Calculated properties

- pyrite-type SnO2: hybrid DFT (HSE06) volume per atom 11.0 Å³/atom; vs measured: SnO2 (P42/mnm): volume 11.92 Å³/atom (diffraction)
- V5C4 (space group C2/m): DFT (r2SCAN) formation energy from the elements -0.62 eV/atom
- Pt2Cu (space group Pnma), interstitial C: DFT (r2SCAN) (remark: sensitive to the k-mesh) binding energy for single-C insertion -2.03 eV
- ZnWO4(010) (space group P2/c): r2SCAN+rVV10 E_vac − E_CBM (semilocal DFT) 4.11 eV, semilocal IP 7.37 eV